Formula & Space group & System & Theory & Remark & Result & observed \\
\hline
tetragonal Pt₈Ag & I4/mmm & - & WC & - & calculated VBM–CBM gap 0.00 eV & - \\
monoclinic Sr₂CaSnTe₃Se & Pm & - & DFT-r2SCAN & - & static ε_r 19.6 & - \\
trigonal BeZn₂Te₃ & P3m1 & at 0.5 gigapascals & LDA+U & - & lowest zone-center optical phonon frequency (negative if imaginary) 40.03 cm-1 & - \\
tetragonal TiTaSb & I4/mmm & - & DFT (LDA) & - & formation energy per atom -0.35 eV atom⁻¹ & - \\
orthorhombic nitrogen & Cmcm & - & HSE06+D3 & - & calculated min. direct gap 9.579 eV & N2 (Pa-3): optical gap 8.5 eV (film, 6 K, VUV absorption) \\
ilmenite-type sodium manganese trichloride & - & - & DFT-PBEsol & - & lowest zone-center optical phonon frequency (negative if imaginary) 79.96 cm-1 & - \\
tetragonal ordered Mg₀.₄Zn₀.₆Se & I4̄m2 & - & TM & - & conduction-band effective mass 0.15 m_e & - \\
tetragonal CuMn₂InTe₄ & I4̄2m & - & r2SCAN+rVV10 & - & hole effective mass (harmonic mean over directions) 0.539 m_e; max. atomic spin moment m_s 4.408 μ_B & - \\
half-Heusler ScPtBi & - & - & PET-OMAD-S (machine-learned potential) & - & VRH shear modulus G 47.30 GPa; E_Hill 123.2 GPa; C11 156.3 GPa; C12 77.86 GPa; C44 53.60 GPa; ν (Hill average) 0.303 & - \\
Na2ScO6Br & R-3 & on the lattice of Na2ScO6I & DFT-HSE06 & without LO-TO splitting & maximum zone-center phonon frequency (no LO-TO splitting) 744 cm-1 & - \\
tetragonal Rh₂CuSi & P4/mmm & - & DFT-PBEsol & - & density of states within about 0.2 eV of the Fermi energy 0.407 states/eV per atom; Fermi velocity averaged over the Fermi surface 4.600 10⁵ m/s; VRH shear modulus G 88.68 GPa; E_Hill 235.5 GPa; C11 359.7 GPa; C12 183.4 GPa & - \\
trigonal PbAg₂Se₂ & P3̄m1 & - & BLYP & - & C33 65.52 GPa; C44 12.73 GPa; ν (Hill average) 0.346; polycrystalline longitudinal sound velocity 2.926 km s⁻¹; aggregate shear-wave velocity V_S 1.419 km s⁻¹; θ_D from elastic constants 157.6 K & - \\
monoclinic CaSe₂ & C2/c & - & AM05 & - & volume per atom 25.3 Å3/atom & - \\
trigonal CsGaSbH & P3m1 & - & optB88-vdW & - & volume per atom 29.1 Å3/atom & - \\
cubic MgAuAgIn & F4̄3m & - & MACE-MPA-0 (machine-learned potential) & without LO-TO splitting & maximum zone-center phonon frequency (no LO-TO splitting) 185 cm-1 & - \\
HfZrS3Se & Pm & - & DFT (LDA) & - & bulk elastic modulus 44 GPa & - \\
orthorhombic Ru₅Pt₃ & Amm2 & - & DFT (LDA) & - & density of states within about 0.2 eV of the Fermi energy 1.304 states/eV per atom & - \\
CoPS4 & C2/m & - & r2SCAN+rVV10 & - & lowest zone-center optical phonon frequency (negative if imaginary) 207.6 cm-1 & - \\
tetragonal PtAgCu & I4mm & - & EAM (force field) & doubtful: it relaxed to a cell whose proportions differ from the given one's by over 8% & lowest zone-center optical phonon frequency (negative if imaginary) 96.06 cm-1 & - \\
CdSiN2 & I-42d & -2.4% biaxial strain in the (001) plane & DFT-PBEsol & - & static ε_r 10.5 & - \\
Sr2ZnO2Br2 & C2/m & - & DFT-PBEsol & without LO-TO splitting & maximum zone-center phonon frequency (no LO-TO splitting) 687 cm-1 & - \\
TiAgZnCd & P4mm & - & DFT-PBEsol & - & θ_D from elastic constants 296.6 K & - \\
orthorhombic TiPdGe & Pnma & - & DFT-PBEsol & - & bulk elastic modulus 170 GPa & - \\
orthorhombic silver sulfide & Cmcm & - & DFT (LDA) & - & calculated min. direct gap 1.022 eV & Ag2S (P21/c): band gap 1.03 eV \\
cubic CoAl₂ & Fm3̄m & - & DFT (LDA) & - & density of states within about 0.2 eV of the Fermi energy 0.604 states/eV per atom; Fermi velocity averaged over the Fermi surface 5.800 10⁵ m/s; VRH shear modulus G 54.93 GPa; E_Hill 144.5 GPa; C11 213.8 GPa; C12 89.17 GPa & - \\
rhombohedral YGaO₃ & R32 & - & DFT-PBEsol & - & polarization-averaged long-wavelength refractive index 2.113; linear birefringence (e-ray index minus o-ray index) -0.080 & - \\
TaW2Nb & Pm & on the lattice of TaW2Mo & r2SCAN+SOC & - & density of states within about 0.2 eV of the Fermi energy 0.694 states/eV per atom; Fermi velocity averaged over the Fermi surface 5.727 10⁵ m/s & - \\
monoclinic La₄S₂TeSeH₄ & C2/m & -1.5% (010) biaxial strain & DFT-r2SCAN & - & lowest zone-center optical phonon frequency (negative if imaginary) 84.93 cm-1; ε_∞ (isotropic average) 7.420; polarization-averaged long-wavelength refractive index 2.724 & - \\
rhombohedral Cs₂AuCl & R3m & - & WC & - & volume per atom 42.9 Å3/atom & - \\
tetragonal AgGa₃ & P4/mmm & - & DFT (LDA) & - & density of states within about 0.2 eV of the Fermi energy 0.365 states/eV per atom; Fermi velocity averaged over the Fermi surface 13.19 10⁵ m/s & - \\
tetragonal ordered Mg₀.₅Zn₀.₅Hf₀.₂₅Zr₁.₇₅ & I4mm & +3% uniaxial deformation along [001], cell otherwise fixed & DFT-r2SCAN & - & density of states within about 0.4 eV of the Fermi energy 0.806 states/eV per atom; E(ε) − E(0) 5.232 meV per atom; σ (uniaxial, tension positive) 2.369 GPa & - \\
tetragonal K₂HgF₅ & P4/mmm & - & PET-MAD-S 1.6 (machine-learned potential) & without LO-TO splitting & maximum zone-center phonon frequency (no LO-TO splitting) 549 cm-1 & - \\